At the DFT (r2SCAN) level, CaIn<sub>2</sub> (P6<sub>3</sub>/mmc) shows a formation energy of -0.59 eV per atom.
According to DFT (r2SCAN), Pb2ZrTiO6 (I4mm) has a formation energy of -2.61 eV per atom.
According to r2SCAN+rVV10, Hg<sub>2</sub>Zn<sub>2</sub>(SO<sub>4</sub>)<sub>3</sub> (C2/c) (no spin) has a formation energy of -1.37 eV per atom.
At the DFT (PBEsol) level, Th<sub>2</sub>Sb<sub>2</sub>AsS (P4mm) shows a formation energy of -1.24 eV per atom.
According to r2SCAN+rVV10, 1T-Ta<sub>2</sub>CS<sub>2</sub> (P-3m1) has a formation energy of -1.08 eV per atom.
According to r2SCAN+rVV10, Ba<sub>3</sub>LaSbSe<sub>3</sub> (P4/mmm) has a formation energy of -2.14 eV per atom.
According to DFT (r2SCAN), Li2O2 (R-3) has a formation energy of -1.41 eV per atom. When Li2O2 (P63/mmc) is measured, the formation enthalpy is -633 kJ/mol (298 K).
According to r2SCAN+rVV10, NaAgO<sub>2</sub> (Pnma) has a formation energy of -0.77 eV per atom.
At the DFT (LDA) level, CaGeN<sub>2</sub> (Pna2<sub>1</sub>) shows a formation energy of -0.94 eV per atom.
At the r2SCAN+rVV10 level, KInBi<sub>2</sub> (I4/mcm) shows a formation energy of -0.19 eV per atom.
At the DFT (r2SCAN) level, Lu<sub>5</sub>Ir<sub>2</sub>Si<sub>2</sub>Te<sub>4</sub> (Pm) shows a formation energy of -1.29 eV per atom.
According to DFT (r2SCAN), V<sub>2</sub>O<sub>5</sub> (Cmcm) has a formation energy of -2.42 eV per atom. In the lab, V2O5 (Pmmn) shows a formation enthalpy of -1550 kJ/mol, or -2.295 eV/atom (298 K, Kubaschewski thermochemical tables).